| compound | symmetry | case | functional | remark | result | experiment |
|---|---|---|---|---|---|---|
| AgRh2Ir3Sb4Se8 | P-3 | - | r²SCAN+rVV10 | - | magnetic moment 0.0 μB per atom | - |
| TaW3O9F3 | R32 | - | r²SCAN, from the optical spectrum | - | plasma energy of the free electrons 3.51 eV | - |
| MoOF2 | Cmcm | - | r²SCAN+U+rVV10 | - | density 4.97 g/cm³; energy above competing phases 104 meV/atom | - |
| RbSnBi(001) slab | I-42d | - | r2SCAN meta-GGA | - | ionization energy 3.2 eV | - |
| Li6Mg2CdSi3Te12 | I-4 | - | r²SCAN with the gap of HSE06, with independent particles | - | film's extinction coefficient k at 248 nm 1.58; film's refractive index n at 248 nm 2.78 | - |
| Cs4B6Bi5Sb6 | F23 | - | HSE06 hybrid DFT | - | calculated band gap 0.8 eV | - |
| tantalum carbosulfide (Ta2CS2) | P3m1 | - | HSE06+D3 | - | formation energy -1.1 eV per atom | - |
| ZnBe2S3 | Imm2 | - | r2SCAN meta-GGA | - | formation energy -1.1 eV per atom | - |
| LiGaO2 | I-42d | temperature: 300 | Boltzmann equation in the hybrid HSE06 | - | mean lattice thermal conductivity at 300 K by the Boltzmann equation in HSE06 22.54 W/(m K); lattice thermal conductivity in HSE06 at 300 K in the worst direction 18.9 W/(m K); ratio of the best direction's lattice thermal conductivity to the worst's at 300 K by the Boltzmann equation in HSE06 1.58; mean width of the phonons, as a share of their frequency, at 300 K by the Boltzmann equation in HSE06 0.86 %; share of the lattice thermal conductivity that is tunnelling between modes at 300 K by the Boltzmann equation in HSE06 0.98 % | LiGaO2 (Pna21): thermal conductivity = 17 W/(m K) (single crystal, 295 K, 3-omega) |
| SrPb3Se4 | Pm-3m | temperature: 900, bands: hse06, carriers: electrons, doping: 19 | perturbation theory (r²SCAN) | - | electronic permittivity, as AMSET was given it 13.5 | - |
| Ta5Sn2Si | I4/mcm | - | r²SCAN+rVV10 | - | density 13.72 g/cm³; energy above competing phases 41 meV/atom; cohesive energy 6.86 eV/atom; states at Fermi level 0.43 per eV per atom | - |
| Sr3TeO6 | P-1 | - | HSE06 hybrid DFT | - | calculated least direct gap 5.19 eV; density 5.53 g/cm³; energy above competing phases 10 meV/atom | - |
| Ca7Cr4O16(PO4)2 | P1 | - | r²SCAN+U | - | calculated least direct gap 2.29 eV | - |
| zirconium sesquioxide (Zr2O3) | P42/nmc | - | r2SCAN meta-GGA | - | volume 11 Å³ per atom | - |
| TlLaSe2(0001) slab | R-3m | - | r²SCAN+rVV10 | - | surface energy 0.3 J/m² | - |
| copper(II) molybdate (CuMoO4) | Cm | - | derived from Berry phases for the Born charges (r²SCAN) | - | largest principal Born charge of Mo 7.60 e | - |
| FeTi2SbO8 | C2/m | - | r²SCAN+U | without LO-TO splitting | highest zone-center phonon 797 cm⁻¹ | - |
| YWB4(211) slab | Pbam | - | r²SCAN+rVV10 | - | surface energy 2.8 J/m² | - |
| Cs3AgZnGaSb3 | P-6 | - | HSE06+D3 | - | calculated band gap 1.1 eV | - |
| Bi2Se2Cl7 | P4/n | - | r²SCAN+D4 | - | formation energy -0.9 eV per atom | - |
| KSnSb | P63mc | temperature: 600, bands: hse06, carriers: electrons, doping: 19 | AMSET without the carriers' screening of phonons (r²SCAN's bands fitted to HSE06's, with spin-orbit coupling) | - | Seebeck coefficient with 10¹⁹ electrons per cm³ at 600 K by AMSET -366 μV/K; peak power factor with electrons at 600 K by AMSET 38.8 μW/(cm K²); peak power factor with electrons at 600 K by AMSET along the best axis 43.4 μW/(cm K²); ratio of the best axis's peak power factor with electrons at 600 K by AMSET to the worst axis's at that doping 1.5; peak figure of merit with electrons at 600 K for an assumed lattice 1.20 | - |
| Cs2CdSiSe4 | C2/c | - | r²SCAN+rVV10 | - | density 4.52 g/cm³; energy above competing phases 3 meV/atom; cohesive energy 3.38 eV/atom | - |
| copper iodate (Cu(IO3)2) | P21 | - | r²SCAN+U | - | density 5.19 g/cm³; energy above competing phases -60 meV/atom | density = 5.275 g/cm³ (α, monoclinic) |
| ordered Ga0.2Al0.8As | P3m1 | - | HSE06 hybrid DFT | - | calculated band gap 2.1 eV | - |